Calculated properties

PET-OMAD-S (machine-learned potential) gives Pb<sub>3</sub>SnSTe<sub>3</sub> in R3m, no. 160 ([0001] axis strained uniaxially by -2%) an average volume per atom of 30.6 A^3/atom.
r²SCAN gives tetragonal YNbO4 in I41/a an average volume per atom of 12.4 A^3/atom. When YNbO4 (C2/c) is measured, the volume is 12.36 Å³/atom (diffraction).
GGA-PBEsol gives Mg<sub>3</sub>Hg<sub>2</sub>SSe<sub>4</sub> in R3m, no. 160 an average volume per atom of 26.5 A^3/atom.
r²SCAN gives SnGeS4 in Cmmm an average volume per atom of 21.7 A^3/atom.